Within r2SCAN, TlMg5Ag4 (space group #123) (+4.5% (001) biaxial strain) is found to have a cell volume per atom of 19.7 Å³/atom.
USi3 (space group #221) was studied in PBEsol, where its density of electronic states g(E) within roughly 0.2 eV on either side of the Fermi level equals 0.757 states/eV per atom, its average vF equals 4.470 10⁵ m/s, its polycrystalline shear modulus in the Voigt-Reuss-Hill approximation equals 111.4 GPa, its modulus of elasticity (Hill average) equals 266.7 GPa, its single-crystal elastic constant C11 equals 269.0 GPa and its single-crystal elastic constant C12 equals 85.59 GPa.
C6H8N2O2 (space group #14) was studied in HSE06+D3(BJ), where its calculated direct band gap equals 3.372 eV and its directional harmonic mean hole mass ⟨1/mh*⟩⁻¹ equals 2.979 m_e.
Within PBEsol+DMFT, Mn2YB2 (space group #139) is found to have a max. long-lived d moment (PM state) of 0.857 μB, a largest instantaneous d-electron local moment of 2.084 μB and a m*/m_band of 2.128.
C6H6N2O5 (space group P21/c) (at 2 GPa) was studied in HSE06+D3, where its longest N bond length in the first coordination shell equals 1.275 Å and its volume change equals -9.812 %.
Within optB88-vdW, gamma-GaSe (space group R3m) (+0.5% uniaxial strain along [11-20]) is found to have a directional harmonic mean hole mass ⟨1/mh*⟩⁻¹ of 0.283 m_e. Experimentally, GaSe (phase not stated) has a hole mass of 0.5 m_e (density-of-states, approximate value, p-type, Hall constant).
Bi2Ba2O5 (space group #14) (under uniaxial strain of -0.75% in the [010] direction) was studied in r2SCAN, where its longest Ba bond length in the first coordination shell equals 3.228 Å and its ⟨ε⊥⟩ equals 0.381 %.
Within r2SCAN+rVV10, TiZrSe3Te (space group #8) (-1% (100) biaxial strain) is found to have a cell volume per atom of 25.0 Å³/atom.
Within PET-MAD-S 1.6 (machine-learned potential), TlY2CsS4 (space group #187) is found to have a wavenumber of the lowest-lying optical phonon at the Brillouin zone centre (negative if imaginary) of 36.02 cm⁻¹.
Within LDA, KCdCO3H (space group #187) is found to have a calculated electronic band gap of 1.23 eV.
Within MACE-MPA-0 (machine-learned potential), Ca2FeTaO6 (space group P4/mmm) is found to have a wavenumber of the lowest-lying optical phonon at the Brillouin zone centre (negative if imaginary) of -63.43 cm⁻¹.
MgP2O6 (space group #12) was studied in r2SCAN, where its calculated electronic band gap equals 5.93 eV.
As4Se2S3 (space group #15) (-3.6% axial strain along [100] at fixed cross-section) was studied in revPBE0 (remark: doubtful), where its imaginary refractive index (589 nm) equals 0.003.
Within r2SCAN+D3(BJ), BiInS (space group #12) is found to have an E_f of -0.46 eV/atom.
Within WC, NiGe4 (space group #152) (+2% biaxial strain in (0001), no Poisson relaxation) is found to have a density of electronic states g(E) within roughly 0.4 eV on either side of the Fermi level of 0.392 states/eV per atom.
Within r2SCAN, CoGeO3 (space group #155) is found to have a single-crystal elastic constant C44 of 79.05 GPa, a largest on-site spin moment of 2.593 μB, a polycrystalline Poisson's ratio ν (Hill average) of 0.331, a longitudinal wave velocity of the polycrystalline aggregate of 7.287 km s⁻¹, a transverse wave speed cT in a polycrystalline solid of 3.665 km s⁻¹ and a ΘD (elastic) of 573.0 K. Experimentally, CoGeO3 (C2/c) has an ordered moment of 4.39 μB (single crystal, for Co, 3 K, single-crystal neutron diffraction).
VHfTi2N4 (space group #160) (-1.5% (0001) biaxial strain) was studied in mBEEF, where its density of electronic states g(E) within roughly 0.2 eV on either side of the Fermi level equals 0.485 states/eV per atom, its total energy per atom referenced to zero strain equals 7.561 meV/atom and its avg. in-plane stress (+ = tension) equals -7.763 GPa.
Within PBEsol, MoCs4S4 (space group #215) (constrained to the Rb4MoS4 lattice) (remark: without LO-TO splitting) is found to have a highest optical phonon frequency at Γ of 384 cm⁻¹.
Ga2Sn7O6 (space group #12) was studied in PBEsol, where its E_f equals -0.88 eV/atom.
Within SCAN, CdCoSc3 (space group #194) (remark: doubtful: it includes the strain energy of another functional's geometry) is found to have an E_f of -0.24 eV/atom.
Within PBEsol, YAuSnS3 (space group Cmcm) (+1.5% biaxial strain in the (001) plane) is found to have a cell volume per atom of 24.0 Å³/atom.
Ba2CaOsO6 (space group I4/m) was studied in PBEsol (remark: not the ground state), where its density of electronic states g(E) within roughly 0.2 eV on either side of the Fermi level equals 0.518 states/eV per atom, its electron spin polarization in an energy window around EF equals 62.55 % and its largest on-site spin moment equals 0.797 μB.
AgMg2F5 (space group #63) was studied in r2SCAN, where its cell volume per atom equals 12.4 Å³/atom.
Zn2BaSi (space group #63) was studied in PBEsol, where its cell volume per atom equals 22.0 Å³/atom.
hexachlorobenzene (C6Cl6) (+1% (100) biaxial strain) was studied in HSE06+D3 (remark: doubtful), where its directional harmonic mean hole mass ⟨1/mh*⟩⁻¹ equals 3.769 m_e.
Within PBEsol, K2AuCuSe2 (space group C2/m) (+1.5% biaxial strain in the (010) plane) is found to have a cell volume per atom of 31.4 Å³/atom.
Within SevenNet-l3i5 (machine-learned potential), PdTa (space group #123) is found to have a wavenumber of the lowest-lying optical phonon at the Brillouin zone centre (negative if imaginary) of 106.4 cm⁻¹.
Within r2SCAN, ZnCdSr2O2S2 (space group #156) is found to have a calculated direct band gap of 2.600 eV.
Within PBEsol, Ni6TaSi (space group #123) (constrained to the TaNi6Ga lattice) is found to have a density of electronic states g(E) within roughly 0.2 eV on either side of the Fermi level of 0.537 states/eV per atom.
Within HSE06+D3(BJ), C10H8I2N2Pt (space group #15) (under 2 GPa pressure) (remark: doubtful) is found to have a directional harmonic mean hole mass ⟨1/mh*⟩⁻¹ of 1.969 m_e.
Within PBEsol+DMFT, Mn2CrI6 (space group #12) (+1% (001) biaxial strain) is found to have a max. long-lived d moment (PM state) of 4.881 μB and a largest instantaneous d-electron local moment of 4.893 μB.
NiMg4STe4 (space group #82) was studied in r2SCAN, where its mass density equals 3.924 g/cm^3, its mean NN distance equals 2.515 Å, its unit-cell parameter a equals 9.828 Å, its length of lattice vector c equals 6.120 Å and its mean distance d_avg of the 4 nearest atoms from the Ni site equals 2.562 Å.